Simulation summary

In experiments on C2 Li2 (Immm), the volume is 11.99 Å³/atom (diffraction). With r2SCAN, we obtain for C2 Li2 (Cmce) a volume of 11.7 Å3/atom.
With r2SCAN, we obtain for a (100)-oriented surface of Cu1 Hf3 In2 Pt2 Sb1 (I4̄m2) a vacuum work function of 4.16 eV.
Calculations on Ir1 Mo1 Pt7 (Fmm2) with r2SCAN yield a shear modulus G of 96 GPa and an E-modulus of 259 GPa.
With rev-vdW-DF2, we obtain for Nb1 Pd1 Se1 Ta6 (P4/nmm) a volume of 17.9 Å3/atom.